When a freestanding sheet of GaS (gallium sulfide) (two layers, parallel, S over Ga) is calculated with PBE+D3(BJ), the E<sub>vac</sub> − E<sub>CBM</sub> is 3.91 eV.
When monoclinic ZrSnGeSiO<sub>8</sub> (Pm) (1 + 1 superlattice) is calculated with rigid-ion Morse (force field), the atomic volume is 10.6 A^3/atom.
We ran RPBE on HfCo2Si (P4/mmm) and found that its density of states within about 0.4 eV of the Fermi energy is 0.674 states/eV per atom.
When Pd3CoS2Te2 (P3m1) is calculated with DFT (PBE) (remark: doubtful: the average over energy may be far from the value at the Fermi level itself, and can even change the other way), the density of states within about 0.4 eV of the Fermi energy is 0.695 states/eV per atom.
When cubic Cr<sub>2</sub>RhCo intermetallic (Fm-3m) is calculated with PET-OMat-S (machine-learned potential), the atomic volume is 12.8 A^3/atom.
We ran DFT-LDA on monoclinic HfSeTe (C2/m) and found that its atomic volume is 25.4 A^3/atom.
When orthorhombic PbSi<sub>2</sub>Ge<sub>3</sub> (Imm2) is calculated with SCAN (remark: doubtful: it includes the strain energy of another functional's geometry), the formation enthalpy is 0.13 eV/atom.
When CaPbSn2F4I4 (P4mm) (1 + 1 superlattice) is calculated with DFT-LDA, the atomic volume is 23.8 A^3/atom.
We ran DFT (PBEsol) on orthorhombic FeSeS (P2<sub>1</sub>2<sub>1</sub>2) (2 + 2 superlattice) and found that its bulk modulus K is 151 GPa.
When trigonal ordered ZrSTe<sub>0.5</sub>Se<sub>0.5</sub> (P3m1) is calculated with PBE+D3(BJ), the formation enthalpy is -1.40 eV/atom.
We ran rSCAN on Ru2Pt2GeSi3 (Pm) and found that its theoretical energy band gap is 0.00 eV.
We ran PBEsol+D3 on a freestanding sheet of BiSbSe<sub>3</sub> (two layers, parallel, Se over a deeper Se) (remark: doubtful) and found that its E<sub>vac</sub> − E<sub>CBM</sub> is 5.14 eV.
We ran rigid-ion Morse (force field) on Ba2ZrTiO6 (Pmm2) (remark: doubtful) and found that its atomic volume is 13.9 A^3/atom.
When a freestanding sheet of MoTe<sub>2</sub> (molybdenum telluride) (two layers, parallel, Te over a hollow) is calculated with DFT-LDA (remark: doubtful), the E<sub>vac</sub> − E<sub>CBM</sub> is 3.99 eV.
When CsInCl3 (Fm-3m) is calculated with DFT (PBEsol), the theoretical energy band gap is 1.49 eV. When CsInCl3 (charge-ordered distorted double perovskite, I4/m) is measured, the optical gap is 2.9 eV (300 K, optical absorbance in diamond anvil cell).
We ran PBE+D3(BJ) on a sheet of ScGaS3 (two layers, parallel, S over a deeper S) and found that its bilayer E<sub>bind</sub> per unit area is 0.330 J m-2.
We ran revPBE on orthorhombic ordered SnSe<sub>0.5</sub>S<sub>0.5</sub> (Pmc2<sub>1</sub>) and found that its CBM effective mass is 0.18 m₀.
We ran MACE-MPA-0 (machine-learned potential) on tetragonal AgCuAl intermetallic (I4mm) and found that its C44 is 63.03 GPa and its isotropic Poisson ratio (VRH) is 0.394.
We ran PBEsol+D3(BJ) on a freestanding sheet of GaSe (gallium selenide) (two layers, turned 180°, Se over Se) and found that its IP is 5.60 eV.
We ran DFT (PBE) on Ir2Cu3Ni3 (P2/c) (2 + 2 superlattice) and found that its atomic volume is 12.5 A^3/atom.
We ran r2SCAN meta-GGA on trigonal CoNiPtCu<sub>3</sub> intermetallic (P3m1) (1 + 1 superlattice) (remark: doubtful: it includes the strain energy of another functional's geometry) and found that its formation enthalpy is 0.02 eV/atom.
We ran HSE06@PBE on a freestanding sheet of GeBi<sub>2</sub>Te<sub>4</sub> (two layers, parallel, Te over Te) and found that its E<sub>vac</sub> − E<sub>CBM</sub> is 4.00 eV.
When monoclinic AlGaNP (Pc) (2 + 2 superlattice) is calculated with DFT (PBE), the atomic volume is 15.7 A^3/atom.
We ran DFT (PBE) on tetragonal ordered Sr<sub>0.5</sub>Ca<sub>0.5</sub>CoO<sub>2</sub> (P4/mmm) (2 + 2 superlattice) and found that its density is 5.128 g/cm3, its average nearest-neighbour interatomic distance is 2.075 Å, its lattice parameter a is 3.833 Å, its cell parameter along the c axis is 13.65 Å, its mean bond length at the Ca site for 8-fold coordination is 2.499 Å and its mean bond length at the Sr site for 8-fold coordination is 2.635 Å.